Computed values

At the DFT (PBE) level, the (001) surface of rock-salt ScN (Fm-3m) (11.3 Å film) shows an ionization potential (IP) of 3.55 eV.

According to HSEsol, GaInPAs (11-20) (P3m1, trigonal) (slab thickness = 8.1 Å) has an ionization potential (IP) of 5.65 eV.

According to DFT (PBEsol), a two-dimensional crystal of GeSi3H has an ionization potential (IP) of 4.40 eV.

At the r2SCAN meta-GGA level, a two-dimensional crystal of 3R-MoS2 (R3m, rhombohedral) (2 layers thick) (remark: doubtful) shows an ionization potential (IP) of 5.52 eV. Measurements on MoS2 (2H monolayer, P63/mmc) find an ionisation energy of 6.02 eV (monolayer, UPS).

According to rSCAN, a two-dimensional crystal of Sn2S3Se (Pmc21, orthorhombic) (layer count 1) (remark: doubtful) has an ionization potential (IP) of 6.60 eV.

According to optB88-vdW, a sheet of GeSb2Se2Te2 (R3m) (1 layer) (remark: doubtful) has an ionization potential (IP) of 5.15 eV.

At the HSE06 hybrid DFT level, SrRbCO3F (11-20) (P-6m2, hexagonal) (slab thickness = 13.2 Å) shows an ionization potential (IP) of 6.55 eV.

According to BLYP, a sheet of In2Al2Se3Te3 (remark: doubtful) has an ionization potential (IP) of 5.01 eV.

According to r2SCAN meta-GGA, the (11-20) surface of SnSi3 (R3m) (8.1 Å film, hydrogen-capped) has an ionization potential (IP) of 4.83 eV.

At the DFT-LDA level, the (010) surface of monoclinic KO3Cl (P21/m) (11.2 Å film) shows an ionization potential (IP) of 6.94 eV.

According to HSE06 hybrid DFT, HfZrSe4 (100) (I-4m2, tetragonal) (slab thickness = 5.3 Å) has an ionization potential (IP) of 6.36 eV.

At the DFT (PBE) level, the (11-20) surface of MgZnO2 (R-3m) (7.6 Å film) shows an ionization potential (IP) of 4.80 eV.